First-principles data

B1 SrO | r2SCAN0 | formation energy: -2.96 eV per atom; vs lab value: formation enthalpy = -3.068 eV/atom (NaCl type, 298 K)
rhombohedral Cr<sub>2</sub>(SO<sub>4</sub>)<sub>3</sub> (R-3) | DFT-PBEsol | spin moment of Cr: 2.33 μB
rhombohedral Th<sub>3</sub>N<sub>4</sub> (R-3m) | r2SCAN+D4 | lattice constant a: 3.867 Å | lattice constant c: 27.329 Å; vs lab value: a = 3.871, c = 27.385 Å (hR7)
stibnite Sb<sub>2</sub>S<sub>3</sub> (Pnma) | AM05 | isotropic shear modulus: 13.1 GPa | isotropic Young's modulus: 32.3 GPa | isotropic Poisson's ratio: 0.232 | elastic constant C11: 16.6 GPa | elastic constant C12: 10.1 GPa | elastic constant C13: 8.0 GPa
orthorhombic Ba<sub>2</sub>BiFeS<sub>5</sub> (Pnma) | DFT-PBE | volume: 27.3 Å³ per atom; vs lab value: volume = 26.52 Å³/atom (293 K, diffraction)
hexagonal Sc<sub>3</sub>In (P6<sub>3</sub>/mmc) | DFT-PBEsol | volume: 22.3 Å³ per atom; vs lab value: volume = 23.13 Å³/atom (diffraction)
hcp Dy | RPBE (remark: 4f moments left out) | magnetic moment: 0.00 μB per atom; vs lab value: saturation moment per atom = 10.1 μB
monoclinic CdP<sub>4</sub> (P2<sub>1</sub>/c), with r2SCAN cell and atomic positions | LC-ωPBE | computed least direct gap: 5.43 eV; vs lab value: band gap = 0.91 eV
rock-salt LiI | PBE+D3 | isotropic shear modulus: 17.0 GPa | isotropic Young's modulus: 41.4 GPa | isotropic Poisson's ratio: 0.217 | elastic constant C11: 46.9 GPa | elastic constant C12: 13.1 GPa | elastic constant C13: 13.1 GPa; vs lab value: shear modulus = 10.89 GPa (rock salt, single crystal, 295 K, Hill average of single-crystal constants, ultrasonic pulse), Young's modulus = 27.45 GPa (NaCl structure, polycrystal, 298 K, Voigt-Reuss-Hill average of single-crystal constants, from single-crystal elastic constants), Poisson's ratio = 0.264 (single crystal, 300 K), C11 = 28.5 GPa (rock salt, single crystal), C12 = 14 GPa (rock salt, single crystal)
PrPt (Pnma) | rev-vdW-DF2 | lattice constant a: 7.356 Å | lattice constant b: 4.613 Å | lattice constant c: 5.733 Å
mixed-valence perovskite CsAuBr3, structure relaxed with r2SCAN+rVV10 | r2SCAN+rVV10 with independent particles and HSE06's gap, where absorption reaches 1 per μm | computed optical gap: 0.78 eV; vs lab value: optical gap = 1.6 eV (distorted perovskite, optical reflectivity)
orthorhombic CaZn<sub>2</sub> (Imma) | rVV10 | lattice constant a: 4.572 Å | lattice constant b: 7.346 Å | lattice constant c: 7.605 Å; vs lab value: a = 4.591, b = 7.337, c = 7.667 Å (on the paper's own axes)
chalcopyrite CdGeP<sub>2</sub> | revPBE+D3 | formation energy: -0.05 eV per atom; vs lab value: formation enthalpy = -97.2 kJ/mol
LaFe4Sb12 (Im-3) | RPBE | spin moment of Fe: 0.37 μB
pyrochlore La2Hf2O7 (Fd-3m) | revPBE+D3 (remark: without LO-TO splitting) | highest zone-center phonon: 744 cm⁻¹; vs lab value: highest zone-centre phonon = 755 cm⁻¹ (pyrochlore, powder, highest Raman-active mode, F2g, Raman spectroscopy)
hexagonal YAlO<sub>3</sub> (P6<sub>3</sub>/mmc) | DFT-PBE | computed least direct gap: 3.90 eV
portlandite (Ca(OH)<sub>2</sub>) | revTPSS | lattice constant a: 3.604 Å | lattice constant c: 4.903 Å; vs lab value: a = 3.592, c = 4.906 Å (Cd(OH)2 type, 293 K, neutron diffraction)
monoclinic H<sub>3</sub>PO<sub>4</sub> (P2<sub>1</sub>/c) | optB86b-vdW | formation energy: -1.56 eV per atom; vs lab value: formation enthalpy = -1279 kJ/mol, or -1.657 eV/atom (monoclinic)
CsCl-type TiRu | DFT-HSE06 | volume: 14.2 Å³ per atom; vs lab value: volume = 14.42 Å³/atom (diffraction)
La2ZrS5 (Pnma) | SCAN | formation energy: -2.31 eV per atom
tetragonal Na<sub>3</sub>PS<sub>4</sub> | BEEF-vdW (remark: without LO-TO splitting) | highest zone-center phonon: 539 cm⁻¹; vs lab value: highest zone-centre phonon = 570 cm⁻¹ (powder, 100 K, Raman)
hexagonal BaMnO<sub>3</sub> (P6<sub>3</sub>mc) | r2SCAN+D4 (remark: without LO-TO splitting) | highest zone-center phonon: 679 cm⁻¹; vs lab value: highest zone-centre phonon = 660 cm⁻¹ (single crystal, 295 K, Raman)
Heusler Ni<sub>2</sub>VSn (Fm-3m) | r2SCAN+rVV10, corrected for spin-orbit coupling | formation energy: -0.15 eV per atom
B12 H10 O24 Zn1 (P2_1/c, no. 14) | rVV10 | volume: 9.0 Å³ per atom; vs lab value: volume = 8.94 Å³/atom (296 K, diffraction)
Bi4GeTe7 (P-3m1) | DFT-r2SCAN | cohesive energy: 2.63 eV per atom
sodium bromate (#198) | DFT-r2SCAN | lattice constant a: 6.660 Å; vs lab value: a = 6.72 Å (G0_1 (NaClO3 type), diffraction)
tetragonal PtHg<sub>2</sub> (P4/mmm) | r2SCANh | Debye temperature: 175 K; vs lab value: Debye temperature = 167 K (tetragonal, from two-phase Hg63Pt37 sample, Mössbauer recoil-free fraction)
rock-salt CaS | MS2 | lattice constant a: 5.688 Å; vs lab value: a = 5.69 Å (cubic)
o-Fe<sub>7</sub>C<sub>3</sub> (Pnma) | MS2 | spin moment of Fe: 2.25 μB
pyrite-type PtSb<sub>2</sub> (Pa-3) | HSE06+D3 | computed least direct gap: 0.40 eV; vs lab value: smallest direct gap = 0.4 eV
cubic diamond (C) | PET-MAD, harmonic, on a structure that the potential relaxed and DFT didn't (remark: without LO-TO splitting) | highest zone-center phonon: 1262 cm⁻¹; vs lab value: highest zone-centre phonon = 1332 cm⁻¹ (diamond, single crystal, Raman)
strontiofluorite (SrF<sub>2</sub>) | vdW-DF2 | isotropic shear modulus: 31.2 GPa | isotropic Young's modulus: 81.0 GPa | isotropic Poisson's ratio: 0.297 | elastic constant C11: 115 GPa | elastic constant C12: 42.2 GPa | elastic constant C13: 42.2 GPa; vs lab value: shear modulus = 35 GPa (298 K, ultrasonic pulse superposition), Young's modulus = 88 GPa (298 K), Poisson's ratio = 0.29 (cubic, 293 K, polycrystal average from single-crystal data), C11 = 123.5 GPa (fluorite, single crystal, 300 K, ultrasonic), C12 = 45 GPa